Formula, Symmetry, Case, Functional, Result, measured
FeNiB2, Pmn21, -, r2SCAN, V/N 7.7 Å3/atom, -
cubic BaZrO3, Pm-3m, -, B3LYP, theoretical largest gap near E_F 5.125 eV; theoretical ε(lowest unoccupied) − ε(highest occupied) 5.125 eV, "band gap 4.97 eV (powder, 295 K, diffuse reflectance)"
NiPdCoFe3, #38, -, EAM (force field), V/N 12.1 Å3/atom, -
Ge3C, P3m1, "(11-20) surface, 9.0 Å film", PBEsol, mean nearest-neighbour distance 2.091 angstrom; slab thickness between the outermost nuclei 8.811 angstrom; shortest interatomic distance 1.901 angstrom, -